formula, space group, case, experimental value, functional, remark, result
BeZn3Cd2S4Se2, P1, -, -, DFT (PBEsol), -, ⟨ε∞⟩ 6.459; static refractive index n(0) averaged over directions 2.541
TlGaAlP3 (thallium gallium aluminum phosphide), P3m1, -, -, MACE-MPA-0 (machine-learned potential), without LO-TO splitting, ω_max(Γ) 423 1/cm
Al3P2As, Imm2, +0.5% biaxial strain in the (100) plane, -, GFN1-xTB (tight binding), -, volume 21.6 Å³/atom
Cs3Ag2Cl (cesium silver chloride), P4/mmm, -, -, hybrid DFT (HSE06), -, volume 43.3 Å³/atom
Rh2Bi2SeS, P2_1, -, -, DFT (r2SCAN), -, formation energy -0.48 eV/atom
Sc4AlN5 (scandium aluminum nitride), I4/m, -, -, DFT (r2SCAN), doubtful, me* 0.30 m_0
Ba3SrCl8 (barium strontium chloride), Pm-3m, -, -, HSE06+BSE, -, n at 589 nm including e–h interaction 1.865
Ag2ZnSiSTe3, Cm, on the lattice of Ag2CdSiSTe3, -, DFT (r2SCAN), -, mean nearest-neighbour (NN) spacing 2.473 Å; mean Zn-site bond distance (CN = 4) 2.700 Å
CdAlSbSe, R3m, -, -, PET-OMat-S (machine-learned potential), -, volume 29.9 Å³/atom
LuNiAs (lutetium nickel arsenide), P6_3/mmc, -, -, SevenNet-0 (machine-learned potential), -, volume 17.5 Å³/atom
Li5H4F, R-3m, -, -, PET-MAD-S 1.6 (machine-learned potential), -, volume 8.0 Å³/atom
Ba2H2Br3Cl, Pm, -, -, PET-OMat-S (machine-learned potential), -, formation energy -1.84 eV/atom
cubic HfV2, Fd-3m, on the lattice of TaV2, -, DFT (PBEsol), without LO-TO splitting, ω_max(Γ) 316 1/cm
Ge4S7O, P1, -, -, DFT (PBEsol), -, theoretical bandgap energy 1.77 eV
TaB3 (tantalum boride), C2/m, -, -, PET-OMat-S (machine-learned potential), -, volume 9.8 Å³/atom
ScGaAl2N4, Pm, -1% biaxial strain in the (100) plane, -, PET-OMat-S (machine-learned potential), -, energy difference ΔE with respect to the unstrained lattice 2.487 meV atom⁻¹; mean in-plane normal stress in the tension-positive convention -3.390 GPa
ScTiCo4, F-43m, on the lattice of ScHfCo4, -, DFT (r2SCAN), doubtful, mean nearest-neighbour (NN) spacing 2.536 Å; mean Ti-site bond distance (CN = 16) 2.843 Å
InVSe2 (indium vanadium selenide), P-6m2, +0.75% shear strain between [0001] and [1-100], -, hybrid DFT (HSE06), -, electronic DOS in a window of about ±0.2 eV centered on the Fermi energy 0.392 states/eV per atom; average Fermi velocity 4.613 10⁵ m/s; energy difference ΔE with respect to the unstrained lattice 0.055 meV atom⁻¹; shear stress 0.109 GPa
NbGeP, P4/nmm, -, -, vdW-DF-cx, -, electronic DOS in a window of about ±0.2 eV centered on the Fermi energy 0.286 states/eV per atom
PtNi2Pb, I-4m2, -, -, DFT (PBEsol), -, volume 14.5 Å³/atom
Bi2Se3 (bismuth selenide), P2_1/m, "-4.5% biaxial strain in the (100) plane, other dimensions held", "unstrained Bi2Se3 (trigonal layered, R-3m): band gap 0.2 eV (optical measurement)", hybrid DFT (HSE06), -, theoretical bandgap energy 1.34 eV
InAlBP3, Cm, -, -, WC, -, hole conductivity effective mass (directional harmonic mean) 0.274 m_0
WRu3Al2 intermetallic, P4/mmm, -, -, DFT (LDA), -, electronic DOS in a window of about ±0.2 eV centered on the Fermi energy 0.548 states/eV per atom
BaMg2Ag3, P6/mmm, -, -, r2SCAN+SOC, -, volume 24.0 Å³/atom
SrCa2Zn, P4/mmm, -, -, HSE12s, -, theoretical bandgap energy 0.00 eV
Al4P3As, Pmm2, -, -, LAK, doubtful: it includes the strain energy of another functional's geometry, formation energy -0.71 eV/atom
wurtzite BeS, P6_3mc, at 8 GPa, -, PBEsol on HSE06 bands with spin–orbit coupling, -, "hole mobility μh at 300 K (averaged over directions) 244.4 cm²/(V s); hole mobility in the ab plane at 300 K 278.5 cm²/(V s); μh (∥ c, 300 K) 176.2 cm²/(V s)"
Cu2CdPbS2Se2, C2, -, -, optB88-vdW, -, electronic DOS in a window of about ±0.2 eV centered on the Fermi energy 0.259 states/eV per atom
CdZnS2 (cadmium zinc sulfide), R3m, +1.5% shear strain between [0001] and [11-20], -, DFT (PBEsol), doubtful, static relative permittivity 9.7
A15 V3Ge, Pm-3n, -, "band gap 0 eV (a metal, no gap)", HSE12s, -, theoretical bandgap energy 0.00 eV
Mo2MnVPt4, Cmmm, -, -, DFT (r2SCAN), doubtful, electronic DOS in a window of about ±0.2 eV centered on the Fermi energy 0.624 states/eV per atom; spin polarization near the Fermi level -4.38 %; largest local spin magnetic moment μ_spin 3.683 μB
Y2Cu2Ga, Cmmm, -, -, DFT (PBEsol), -, compression modulus 80 GPa